First-principles data

SnClF (Pnma); r2SCAN+rVV10; frequency of the highest optical mode at q = 0 neglecting LO–TO splitting: 359 cm⁻¹; wavenumber of the most intense Raman band in the 120–400 cm⁻¹ region: 224 cm⁻¹; absolute Raman efficiency of the dominant line in the 120–400 cm⁻¹ window: 629.5 10⁻⁹ per cm and steradian; Raman efficiency summed over all non-longitudinal modes between 120 and 400 cm⁻¹: 1053.3 10⁻⁹ per cm and steradian; area of the most intense Raman band in the 120–400 cm⁻¹ range as a percentage of the full-spectrum area: 44 %
Cs2SrCdBr6 (P21/c); hybrid DFT (HSE06); calculated minimum direct band gap: 4.56 eV
Cs2Au2Cl5 (Cmmm); rev-vdW-DF2; ρ: 4.75 g/cc; formation energy ΔE_cp relative to the most competing phases: 30 meV atom⁻¹; N(E_F): 0.06 per eV per atom
Li2CuAlAs2 (Ibam); r2SCAN+rVV10; lowest optical phonon frequency at Γ: 65 cm⁻¹; maximum zone-center phonon frequency with LO-TO splitting: 391 cm⁻¹
BiBr2Cl (C2/m); the Bethe-Salpeter equation (on r2SCAN's bands); BSE binding energy of the lowest singlet exciton: 0.818 eV; E(first bright exciton) − E(S_1): 326 meV; total oscillator strength f_tot of the first bright exciton: 0.16 per nm³; oscillator strength f of the lowest-energy bright exciton, maximized over light polarization: 0.5 per nm³; E(S_1) − E(T_1): 193.9 meV
tetragonal ZrOS (P4/nmm); DFT (r2SCAN); volume per atom: 13.8 Å3/atom; vs expt.: ZrOS (P213): volume 15.40 Å³/atom (diffraction)
LiBa2AgAs2 (P-6m2); r2SCAN+rVV10; enthalpy of formation: -1.07 eV atom⁻¹
ThRhP (P63/mmc), element: Rh; DFT (r2SCAN); avg. screening shift (Rh 3d5/2): 0.51 eV